DFT results

La3YO6 (space group P3m1), -0.5% biaxial strain in the (0001) plane
functional: HSEsol
calculated direct gap Eg,dir: 5.478 eV

Ba₂BiO₆Ta (space group #25), +2% strain applied along the [001] axis
functional: DFT-PBE
calculated direct gap Eg,dir: 2.390 eV
experimental value: Ba2BiO6Ta (R-3): band gap 3.2 eV (film, 40 nm, optical absorption)

WMoS2Te2 (space group P-6m2)
functional: r2SCAN+rVV10
bulk modulus: 50 GPa

2H-AlCuO₂ (space group #194), 3 GPa
functional: PBE+SOC
me*: 0.66 m_e

CuFH₃Mg (space group #38)
functional: DFT-PBEsol
volume per atom: 9.9 Å^3/atom

SrAl2HfO6 (space group Imm2)
functional: DFT-r2SCAN
me*: 1.21 m_e

Cd₃MgO₆Sn₂ (space group #99), 1.5 GPa
functional: rVV10
remark: doubtful
DOS within ~0.4 eV of EF: 0.069 states/eV per atom

CdHg₃Te₄ (space group #115)
functional: PET-MAD-S 1.6 (machine-learned potential)
heat of formation: -0.30 eV atom⁻¹

Pb₄SSe₃ (space group #123), -1.5% strain applied along the [001] axis
functional: PET-OMat-S (machine-learned potential)
energy difference ΔE with respect to the unstrained lattice: 2.431 meV atom⁻¹
applied uniaxial stress (σ > 0 for tension): -1.821 GPa

AlBN₂ (space group #187)
functional: vdW-DF-C09
remark: doubtful: it relaxed to a cell whose proportions differ from the given one's by over 8%
volume per atom: 10.6 Å^3/atom

AlGeO₈SiTa (space group #119), under biaxial strain of +0.5% in the (001) plane
functional: HSE06@PBE
calculated bandgap: 5.73 eV

Al₃GaO₈Zn₂ (space group #8), under biaxial strain of -0.75% in the (001) plane
functional: DFT-PBE
largest Al–ligand distance in the first coordination shell: 2.073 Å
lattice strain perpendicular to the (001) planes: 0.853 %